formula, space group, case, method, remark, result, lab value
VAsF, Cmmm, -, r2SCAN+D3(BJ), not the ground state; doubtful: it includes the strain energy of another functional's geometry, enthalpy of formation -1.4 eV/atom, -
Sn₄Ni₄Co₃, P3m1, -, MACE-MPA-0 (machine-learned potential), -, bulk modulus B_0 144 GPa, -
Co₂RuSi₆, P3̄m1, -, MACE-MPA-0 (machine-learned potential), -, mean atomic volume 14 Å³ per atom, -
CdSe, Fm-3m, -, PBE, doubtful, density of states N(E) averaged over approximately E_F ± 0.2 eV 0.182 states/eV per atom, -
β-gallium nitride, -, external pressure of 4.5 GPa, r2SCAN+D3(BJ), -, mean atomic volume 11 Å³ per atom, GaN (P63mc) at ambient pressure: volume 11.52 Å³/atom (diffraction)
B2 GaCo, -, under uniaxial strain of -3.6% in the [110] direction, RPBE, without LO-TO splitting, ω_max(Γ) 234 cm⁻¹, -
niobium pentoxide (Nb₂O₅), P2/m, -, WC, doubtful: it includes the strain energy of another functional's geometry, enthalpy of formation -2.7 eV/atom, "formation enthalpy -454 kcal/mol (high-temperature form, 298 K)"
AgYCs₂F₆, Fm3̄m, +3% (110) biaxial strain, PBE, -, average high-frequency dielectric constant 2.411; static refractive index n(0) averaged over directions 1.553, -
Cd₃Fe₇Ba₂O₁₄, C2/m, -, PBE+U, -, magnetization M 0.0 μB/atom, -
SiHfO₄, P4/nbm, -, PBEsol, without LO-TO splitting, ω_max(Γ) 904 cm⁻¹, "SiHfO4 (I41/amd): highest zone-centre phonon 1022 cm⁻¹ (powder, Raman spectroscopy)"
In2PAs, Cm, -, GFN1-xTB (tight binding), -, mean atomic volume 27 Å³ per atom, -
AlInO₃, R32, -, optB88-vdW, doubtful, directional harmonic mean hole mass ⟨1/m_h*⟩⁻¹ 1.918 m_e, -
Zn₃SnO₄, P3m1, -, BLYP, doubtful: it includes the strain energy of another functional's geometry, enthalpy of formation -1.5 eV/atom, -
MoLi₅NAs₂, P4/mmm, -, LDA, -, calculated VBM–CBM gap 0.0 eV, -
NaPO3, R3m, on the lattice of AgPO3, LDA, -, directional harmonic mean hole mass ⟨1/m_h*⟩⁻¹ 2.056 m_e, -
Ni₂TiHfSi₄, Pm, under uniaxial strain of +2% in the [100] direction, PBE, -, unit cell dimension a 6.037 Å; unit-cell parameter b 2.903 Å; length of lattice vector c 6.618 Å; mass density 6.529 g/cm3; mean nearest-neighbour (NN) spacing 2.438 Å; shortest Hf–neighbor distance in the first coordination shell 2.690 Å, -